DFT results

Formula, Space group, Case, Theory, Remark, Result, experimental value
tetragonal ordered PdNiGe₀.₅Si₀.₅, "P4mm, no. 99", "neutral silicon on the palladium site (SiPd) (next to 4 Ge, 4 Ni, 4 Pd and 1 Si), 24-atom cell", PBEsol, -, N(E) within ~0.4 eV of EF 0.355 states/eV per atom, -
rhombohedral NaICl₂, "R3̄m, no. 166", "neutral vacant chlorine site (VCl), 28-atom cell", r2SCAN, doubtful, total spin moment per cell 0.010 Bohr magnetons; largest local magnetic moment (spin contribution) 0.131 Bohr magnetons, -
orthorhombic ReMo₂NbS₈, "Pmm2, no. 25", "fluorine substituting for sulfur (FS) (next to 1 Mo and 2 Nb), 1 in 16", optB88-vdW, -, N(E) within ~0.4 eV of EF 0.329 states/eV per atom, -
orthorhombic PdTa₃, "Cmmm, no. 65", -, PBEsol, -, bulk modulus B0 214 GPa, -
orthorhombic copper(I) gallium oxide, "Cmcm, no. 63", -, PBEsol, -, electron band mass 0.47 m0, -
(101̄0) trigonal Y₃PBi₂ surface, "P3̄m1, no. 164", 7.3 Å film, r2SCAN, -, N(E) within ~0.2 eV of EF 0.699 states/eV per atom, -
rhombohedral GaAcF₆, "R3̄m, no. 166", -, r2SCAN, -, heat of formation -3.7 eV/atom, -
orthorhombic AgHS, "Aem2, no. 39", "phosphorus substituting for sulfur (PS), 1 in 8", rVV10, -, calculated widest DOS gap near the Fermi level EF 1.648 eV; calculated energy gap between occupied and unoccupied states 0.000 eV, -
orthorhombic Zr₂O, "Pnnm, no. 58", -, optB88-vdW, -, N(E) within ~0.4 eV of EF 0.518 states/eV per atom, -
spinel VMg₂O₄, -, "silicon substituting for magnesium (Si_Mg), 1 in 8", mBEEF, -, N(E) within ~0.4 eV of EF 0.289 states/eV per atom; spin polarization near the Fermi level 100 %; total spin moment per cell 5.999 Bohr magnetons; largest local magnetic moment (spin contribution) 1.720 Bohr magnetons, -
tetragonal Pd₅Y₂Si₂, "P4/mmm, no. 123", "bismuth substituting for silicon (BiSi), 1 in 8", HSE12s, -, N(E) within ~0.4 eV of EF 0.265 states/eV per atom, -
rhombohedral Zn₃HgCd₃Te₇, "R3m, no. 160", "aluminum substituting for zinc (AlZn) (site 1 of 3), 1 in 9", r2SCAN, -, calculated widest DOS gap near the Fermi level EF 0.497 eV; calculated energy gap between occupied and unoccupied states 0.000 eV, -
(110) tetragonal W₃GeSi₅ surface, "I4mm, no. 107", 6.8 Å film, r2SCAN, -, vacuum work function 4.3 eV, -
Ba2MgAg3Zn4, P-4m2, "neutral Ag vacancy (4-fold site), 30-atom cell, from the pure elements", LDA, doubtful: it includes the strain energy of another functional's geometry, formation enthalpy 1.3 eV, -
CaMg4Pd2, P42/mnm, "Sn substituting for Mg, 1 in 16", HSE06, -, substitution energy -0.6 eV, -
tetragonal Zn₂Ru₂YC, "P4/mmm, no. 123", "indium substituting for zinc (InZn), 25% In", r2SCAN, -, N(E) within ~0.4 eV of EF 0.379 states/eV per atom, -
hexagonal HfNi₆Ge₄, "P6̄m2, no. 187", "gold substituting for nickel (AuNi) (11-fold site), 1 in 18", SCAN+rVV10, doubtful: it includes the strain energy of another functional's geometry, substitution energy 1.1 eV, -
SrCa3Cu4, P3m1, -, PBEsol, -, heat of formation -0.1 eV/atom, -
(101̄1) rhombohedral Mn₆Nb₇ surface, "R3̄m, no. 166", 12.6 Å film, PBEsol, -, surface formation energy 3.0 J/m2, -
Cd3HgS4, Pm-3m, -, r2SCAN, -, reflectance R at λ = 589 nm 27.93 %; real part of the complex refractive index at 589 nm 3.235; real part of the complex refractive index at 193 nm 1.469; k (193 nm) 1.823, -
Ta4AlGe, I422, -, r2SCAN+D3(BJ), -, heat of formation -0.3 eV/atom, -
full-Heusler GaCo₂V, -, -, PBEsol, -, unit-cell edge length a 5.684 Å; mass per unit volume 8.629 g/cm³; mean nearest-neighbour (NN) spacing 2.461 Å; smallest interatomic separation 2.461 Å, "a = 5.783 Å (L2_1 cubic full Heusler, 300 K, powder XRD)"
rhombohedral Sc₂GeSe, "R3̄m, no. 166", "neutral interstitial boron atom (Bᵢ), 28-atom cell, from the pure elements", PBEsol, -, formation enthalpy 0.7 eV, -
hexagonal Ti₅Ge₃N, "P6₃/mcm, no. 193", "carbon substituting for nitrogen (CN), 1 in 4", r2SCAN, -, N(E) within ~0.4 eV of EF 0.547 states/eV per atom, -
monoclinic BiScK₂Te₄, "P2/m, no. 10", "tin substituting for bismuth (SnBi), 1 in 4", HSE06, -, calculated widest DOS gap near the Fermi level EF 1.267 eV; calculated energy gap between occupied and unoccupied states 0.209 eV; largest local magnetic moment (spin contribution) 0.169 Bohr magnetons, -
(110) tetragonal lithium metagallate surface, "I4̄2d, no. 122", 7.9 Å film, HSE06, -, calculated bandgap energy 4.4 eV, "bulk LiGaO2 (Pna21): band gap 5.6 eV (powder, optical band gap)"
Sc2InN, -, "(10-10) film, about 14 Å thick (on the ordered crystal's own axes), with Al for the outermost In", HSE06, -, vacuum work function 3.3 eV, -
Cd7Se5Te2, R3m, -, SCAN+rVV10, -, calculated widest DOS gap near the Fermi level EF 0.339 eV; calculated energy gap between occupied and unoccupied states 0.339 eV, -
Sc5CuS8, F-43m, "neutral Sc vacancy (4-fold site), 28-atom cell", r2SCAN+D3(BJ), -, calculated widest DOS gap near the Fermi level EF 1.530 eV; calculated energy gap between occupied and unoccupied states 0.000 eV, -
triclinic BiCdSb, "P1, no. 1", "neutral vacant cadmium site (VCd) (site 2 of 2), 36-atom cell", r2SCAN, -, "avg. 1NN radial relaxation around the defect (+ outward, − inward) -0.074 Å; maximum host-atom displacement 0.406 Å", -
trigonal HfAg₂Cl₆, "P3̄1m, no. 162", "atomically thin sheet, 3 layers", rVV10, -, CBM depth below vacuum 4.5 eV, -
(100) tetragonal InCo₂Nb₂ surface, "P4/mbm, no. 127", 3.5 Å film, PBEsol, -, calculated bandgap energy 0.0 eV, -